With DFT-LDA, we obtain for In$_2$Ga$_2$SeTe$_3$ (space group Fmm2, No. 42) an average volume per atom of 26.5 Å^3/atom. Calculations on GaAlSb$_2$ (gallium aluminum antimonide) (space group R3m, No. 160) with PET-OMat-S (machine-learned potential) yield an average volume per atom of 30.1 Å^3/atom. Calculations on MoReSe$_4$ (molybdenum rhenium selenide) (space group P$\bar{6}$m2, No. 187) with rev-vdW-DF2 yield an average volume per atom of 20.7 Å^3/atom. Calculations on Hf$_3$Nb$_3$CN$_5$ (space group P3m1, No. 156) with DFT (PBE) yield an average volume per atom of 11.3 Å^3/atom. With r2SCAN meta-GGA, we obtain for phenacite-type Ge$_3$N$_4$ ([0001] axis strained uniaxially by -1.6%) an average volume per atom of 12.2 Å^3/atom. Calculations on PbSiGe$_2$ (space group P$\bar{4}$m2, No. 115) with SevenNet-0 (machine-learned potential) (remark: doubtful: it relaxed to a cell whose proportions differ from the given one's by over 8%) yield an average volume per atom of 27.6 Å^3/atom. Calculations on CsLaS2 (space group R-3m) with PET-OMAD-S (machine-learned potential) yield an average volume per atom of 31.4 Å^3/atom. With MACE-MPA-0+D3(BJ) (machine-learned potential), we obtain for CaIrO3-type Ga$_2$O$_3$ (space group Cmcm, No. 63) an average volume per atom of 9.4 Å^3/atom. Measurements on Ga2O3 (C2/m) find a volume of 10.44 Å³/atom (273 K, diffraction). With PBE+D3, we obtain for Hg$_2$SeTe (space group R3m, No. 160) ([0001] axis strained uniaxially by +2%) an average volume per atom of 32.6 Å^3/atom. Calculations on Ta$_3$Nb$_2$C$_5$ (tantalum niobium carbide) (space group I4/mmm, No. 139) with r2SCAN meta-GGA yield an average volume per atom of 11.3 Å^3/atom. With DFT (PBEsol), we obtain for α-Zr (space group P63/mmc) an average volume per atom of 22.4 Å^3/atom. When it is measured, the volume is 23.28 Å³/atom (diffraction). With LAK, we obtain for B2 FeCo (space group Pm$\bar{3}$m, No. 221) an average volume per atom of 12.1 Å^3/atom. Measurements on it find a volume of 11.66 Å³/atom (diffraction). Calculations on MgZn3S4 (space group P3m1) with DFT (PBEsol) yield an average volume per atom of 20.0 Å^3/atom. Calculations on TaAg3 (space group Pm-3m) with DFT (PBE) yield an average volume per atom of 18.0 Å^3/atom. Calculations on LuAlO3 (space group C2/m) with DFT (PBE) yield an average volume per atom of 11.7 Å^3/atom. With DFT (PBE), we obtain for HfWTe$_8$ (hafnium tungsten telluride) (space group P422, No. 89) ((001) in-plane biaxial strain of -0.75%) an average volume per atom of 30.2 Å^3/atom. With PET-MAD-S 1.6 (machine-learned potential), we obtain for fluorite-type CoSi$_2$ an average volume per atom of 12.5 Å^3/atom. As measured, CoSi2 (Fm-3m) has a volume of 12.87 Å³/atom (diffraction). Calculations on HfZr$_2$TiO$_8$ (hafnium zirconium titanium oxide) (space group Pm, No. 6) with DFT (PBE) yield an average volume per atom of 10.1 Å^3/atom. Calculations on PtSi (platinum silicide) (space group P6$_3$mc, No. 186) with DFT (PBE) yield an average volume per atom of 19.7 Å^3/atom. Experiment gives PtSi (Pnma) a volume of 14.79 Å³/atom (diffraction). With PET-MAD-S 1.6+D3(BJ) (machine-learned potential), we obtain for InTe (space group C2/m) (remark: doubtful: it relaxed to a cell whose proportions differ from the given one's by over 8%) an average volume per atom of 32.4 Å^3/atom. When InTe (Fm-3m) is measured, the volume is 29.22 Å³/atom (diffraction). With rVV10, we obtain for ZrPtP$_2$Br$_2$ (space group Pm, No. 6) an average volume per atom of 23.2 Å^3/atom. Calculations on WMo$_2$N$_3$ (tungsten molybdenum nitride) (space group C2/m, No. 12) ([001] axis strained uniaxially by +2.4%) with SevenNet-0 (machine-learned potential) yield an average volume per atom of 10.4 Å^3/atom. Calculations on InBGaAl$_2$P$_5$ (space group R3m, No. 160) with r2SCAN meta-GGA yield an average volume per atom of 19.7 Å^3/atom. With DFT-LDA, we obtain for the Cu-Hg compound CuHg$_3$ (space group Pm$\bar{3}$m, No. 221) an average volume per atom of 18.3 Å^3/atom. With DFT (PBE), we obtain for HfGe2SiO8 (space group Immm) an average volume per atom of 10.2 Å^3/atom. With r2SCAN meta-GGA, we obtain for Hf$_4$ZrNbN$_6$ (hafnium zirconium niobium nitride) (space group P3m1, No. 156) ((0001) in-plane biaxial strain of +1.5%) an average volume per atom of 11.7 Å^3/atom. With SevenNet-0 (machine-learned potential), we obtain for SnGeSi$_6$ (space group R3m, No. 160) ((0001) in-plane biaxial strain of +3.6%) an average volume per atom of 23.2 Å^3/atom. Calculations on Ta$_2$As$_3$P (space group Cm, No. 8) ([001] axis strained uniaxially by +2%) with DFT (PBE) yield an average volume per atom of 18.0 Å^3/atom. Calculations on KMgScN$_2$ (potassium magnesium scandium nitride) (space group P$\bar{4}$m2, No. 115) ([001] axis strained uniaxially by +0.8%) with PET-OMAD-S+D3(BJ) (machine-learned potential) yield an average volume per atom of 18.2 Å^3/atom. Calculations on Ti4AlN3 (space group P63/mmc) with SevenNet-l3i5 (machine-learned potential) yield an average volume per atom of 11.4 Å^3/atom. In experiments on it, the volume is 11.33 Å³/atom (diffraction). Calculations on baddeleyite-type NbNO ([001] axis strained uniaxially by -3%) with PET-MAD-S 1.6 (machine-learned potential) yield an average volume per atom of 10.6 Å^3/atom. In the lab, unstrained NbNO (P21/c) shows a volume of 10.65 Å³/atom (diffraction). With DFT (PBEsol), we obtain for Sc$_2$Sb$_2$SeTe$_5$ (space group Cm, No. 8) an average volume per atom of 29.6 Å^3/atom.